Calculations on an Au1 O2 Rb1(100) slab (No. 63) (t_film = 4.7 Å) with HSE06@PBE yield a computed band gap of 3.42 eV.
Calculations on As3 Ga6 N2 Sb1 (No. 8) with PET-MAD-S 1.6 (machine-learned potential) yield a formation energy of -0.15 eV/atom.
With PBEsol, we obtain for a neutral oxygen monovacancy (V_{O}) (site 2 of 4) in Hf1 O8 Ti1 Zr2 (No. 35) (supercell size: 24 atoms, reference: pure elements) a formation energy of 6.68 eV.
With HSEsol, we obtain for a free-standing 2D crystal of Mo1 Te4 W1 a computed band gap of 0.00 eV.
With PBEsol, we obtain for a rock-salt silver chloride(001) slab (t_film = 13.6 Å) an ionization potential of 5.33 eV. Experiment gives AgCl (Fm-3m) an ionisation energy of 7.55 eV (UPS).
With PBEsol, we obtain for Bi substituting for Se (site 1 of 2) in Cd3S2Se (Cm) (25% Bi) (remark: doubtful) a net spin moment of the cell of 0.114 μB and a largest spin moment on one atom of 0.032 μB.
With PET-OMAD-S (machine-learned potential), we obtain for silicon-XII a volume of 17.6 Å³/atom. Experimentally, Si (Fd-3m) has a volume of 20.02 Å³/atom (298 K, diffraction).
With LAK, we obtain for CsCl-type LiAg (Pm-3m) a density of states within about 0.4 eV of the Fermi level of 0.258 states/eV per atom.
With PW91, we obtain for zinc incorporated on the tin sublattice (Zn_{Sn}) in Hg1 Mg6 Sn1 (No. 123) (substitution level 1/4) (remark: doubtful: it includes the strain energy of another functional's geometry) a substitution energy of 0.58 eV.
Calculations on tellurium incorporated on the phosphorus sublattice (Te_{P}) (next to 4 In) in Al1 In4 P5 (No. 82) (substitution level 1/15) with PET-MAD-S 1.6 (machine-learned potential) yield a substitution energy of 0.21 eV.
With PBE, we obtain for yttrium incorporated on the strontium sublattice (Y_{Sr}) in Al4 Sr1 (No. 139) (substitution level 1/5) a density of states within about 0.4 eV of the Fermi level of 0.343 states/eV per atom.
With PET-OMat-S (machine-learned potential), we obtain for Ge4 Mo1 Si4 W3 (No. 107) an elastic constant C44 of 142.9 GPa, a highest zone-centre vibration of the computed cell of 353.8 cm⁻¹ and an energy of mixing from WGeSi and MoGeSi in the I4mm structure of -0.615 meV/atom.